crystal, space group, system, theory, remark, result, measured
zinc-blende SiGe, -, -, r²SCAN, -, Poisson's ratio (Hill average) 0.207; Vickers hardness (empirical estimate) 9.568 GPa; longitudinal speed of sound in a polycrystal 6.628 km/s; transverse speed of sound in a polycrystal 4.028 km/s; elastic Debye temperature 477.1 K, -
SnGeSe4, -, "freestanding sheet, biaxially strained in plane by +1.2%", SCAN, -, electron affinity 5.61 eV, -
SnSi4CGe4, R3m, at 6 GPa, LAK, doubtful, density of states within about 0.2 eV of the Fermi level 0.053 states/eV per atom, -
AlBNAs, "Pmm2, No. 25", at 4 GPa, LDA, -, volume 11.5 Å³ per atom, -
In3PAs2, "I-4m2, No. 119", -, HSE, -, calculated band gap 0.70 eV, "In3PAs2 (alloy, F-43m): band gap 0.7 eV (0 K, transmission edge and photoluminescence)"
InGaB2N4, I-4, at 10 GPa, GGA-PBEsol, -, calculated band gap 2.72 eV, -
MgZnO2, Cm, +4.5% shear strain between [100] and [010], PET-MAD-S 1.6 (machine-learned potential), -, energy relative to the unstrained cell 3.505 meV/atom; shear stress 2.073 GPa, -
KLiTa2O6, Cmmm, -, SevenNet-l3i5 (machine-learned potential), -, formation energy -2.61 eV per atom, -